{"formula": "K2ReI3Cl3", "sg": "Fmm2", "xc": "RPBE", "remark": "doubtful", "m_h* (harmonic average over directions) [m₀]": 2.228}
{"formula": "Rh2O3(II)-type diindium trioxide", "case": "(100) facet, t_film = 4.0 Å", "xc": "MACE-MPA-0+D3(BJ) (machine-learned potential)", "surface energy per unit area [J m⁻²]": 1.37}
{"formula": "hcp Ag", "sg": "P63/mmc", "case": "(0001) surface, 7.1 Å film", "xc": "SevenNet-0 (machine-learned potential)", "surface energy per unit area [J m⁻²]": 0.74, "experiment": "Ag (Fm-3m): mean surface energy = 1.14 J/m² (crystal-vapour)"}
{"formula": "VO2 (vanadium(IV) oxide)", "case": "(100)-oriented film, roughly 11 Å in thickness, outermost O sites occupied by Se", "xc": "PW91", "density of electronic states g(E) within roughly 0.2 eV on either side of the Fermi level [states/eV per atom]": 0.460, "spin polarization ratio near the Fermi energy [%]": 81.35, "maximum local spin moment [Bohr magnetons]": 1.298}
{"formula": "Cd2SSe", "sg": "P3m1", "case": "(11-20) surface, 6.4 Å film", "xc": "PBE+D3(BJ)", "ionization energy [eV]": 5.95}
{"formula": "GaAlO3", "sg": "R3c", "case": "(11-20) facet, t_film = 7.3 Å", "xc": "HSE06@PBE", "calculated energy gap [eV]": 3.96, "experiment": "GaAlO3 (alloy, R-3c): band gap = 6.45 eV (film, XPS energy-loss onset)"}
{"formula": "thiospinel copper cobalt sulfide", "case": "point defect Si_{Co}, dopant: Si, 12.5%", "xc": "DFT (r2SCAN)", "density of electronic states g(E) within roughly 0.4 eV on either side of the Fermi level [states/eV per atom]": 0.420}
{"formula": "CdBiS2Br", "sg": "C2/m", "xc": "DFT (r2SCAN)", "average distance d_avg from Br to the 2 nearest atoms [Å]": 2.800}
{"formula": "SnGe7SSe7", "sg": "Pm", "case": "neutral point defect V_{Se} (site 4 of 7), supercell size: 32 atoms, reference: pure elements", "xc": "PET-OMAD-S (machine-learned potential)", "remark": "doubtful: it includes the strain energy of another functional's geometry", "formation enthalpy [eV]": 1.62}
{"formula": "MoTe2", "case": "Re substituting for Mo in a sheet, 14.3% Re", "xc": "DFT (LDA)", "remark": "doubtful: the moment doesn't fit the electron count, so bands are partly filled on this k-mesh", "net spin magnetization integrated over the cell [Bohr magnetons]": 0.539, "maximum local spin moment [Bohr magnetons]": 0.134}
{"formula": "cadmium gallium oxide spinel", "xc": "DFT (PBEsol)", "calculated widest gap in the density of states around E_F [eV]": 1.717, "calculated highest occupied to lowest unoccupied eigenvalue gap [eV]": 1.717, "experiment": "band gap = 3.5 eV (powder, diffuse reflectance)"}
{"formula": "beta-gallium monoselenide", "sg": "P63/mmc", "xc": "HSE06@PBE", "calculated lowest direct band-gap energy E_dir [eV]": 1.593, "experiment": "smallest direct gap = 1.97 eV (powder, diffuse reflectance)"}
{"formula": "Zr6CN3", "sg": "R3", "case": "point defect S_{N} (site 3 of 3), 1/9 substitution", "xc": "DFT (PBE)", "substitution energy E_sub [eV]": 0.76}
{"formula": "pyrite-type ruthenium(IV) sulfide", "case": "(001) facet, t_film = 11.2 Å", "xc": "DFT (PBEsol)", "surface energy per unit area [J m⁻²]": 1.40}
{"formula": "LaSH", "sg": "P4/nmm", "xc": "PET-OMat-S (machine-learned potential)", "mean atomic volume [A^3/atom]": 18.0}
{"formula": "YNbO4 (yttrium orthoniobate)", "sg": "P2/c", "xc": "DFT (PBE)", "mean atomic volume [A^3/atom]": 12.5, "experiment": "YNbO4 (C2/c): volume = 12.22 Å³/atom (diffraction)"}
{"formula": "YSc7In4N12", "sg": "I4mm", "xc": "MACE-MPA-0+D3(BJ) (machine-learned potential)", "G_Hill [GPa]": 128.2, "Hill-averaged Young's modulus [GPa]": 313.3, "ω_max(Γ) of the simulation cell [cm⁻¹]": 600.2, "mixing energy relative to Sc2InN3 and Y2InN3 in the P4/mmm structure [meV per atom]": 14.19, "Voigt-Reuss-Hill Poisson ratio ν_VRH": 0.222, "isotropic aggregate V_P [km s⁻¹]": 7.769}
{"formula": "HfZrTiWSi8", "sg": "P2", "xc": "PET-MAD-S 1.6 (machine-learned potential)", "G_Hill [GPa]": 104.8, "Hill-averaged Young's modulus [GPa]": 252.2, "ω_max(Γ) of the simulation cell [cm⁻¹]": 416.8, "mixing energy relative to Hf2TiWSi8 and Zr2TiWSi8 in the C222 structure [meV per atom]": 0.134}
{"formula": "Sr2TiSnO6", "sg": "I4/m", "case": "(100) facet, t_film = 5.7 Å", "xc": "DFT (PBE)", "surface energy per unit area [J m⁻²]": 0.79}
{"formula": "In2AsBi", "sg": "P4mm", "xc": "r2SCAN+D3(BJ)", "density of electronic states g(E) within roughly 0.2 eV on either side of the Fermi level [states/eV per atom]": 0.220, "average v_F [10⁵ m/s]": 5.383}
{"formula": "Ga2PAs", "sg": "C2/m", "xc": "DFT (PBE)", "min. internuclear distance [Å]": 2.226}
{"formula": "1T-titanium(IV) selenide", "sg": "P-3m1", "case": "point defect Sc_{Ti}, 1-in-9 doping, with -3.6% equibiaxial strain parallel to (0001)", "xc": "GFN1-xTB (tight binding)", "remark": "doubtful: it relaxed to a cell whose proportions differ from the given one's by over 8%", "density of electronic states g(E) within roughly 0.4 eV on either side of the Fermi level [states/eV per atom]": 0.763}
{"formula": "Sc3In2N5", "sg": "C2/m", "xc": "PBE0+D3(BJ)", "calculated lowest direct band-gap energy E_dir [eV]": 3.359}
{"formula": "D019 Ni3Sn", "xc": "SevenNet-0 (machine-learned potential)", "mean atomic volume [A^3/atom]": 12.9, "experiment": "volume = 12.89 Å³/atom (diffraction)"}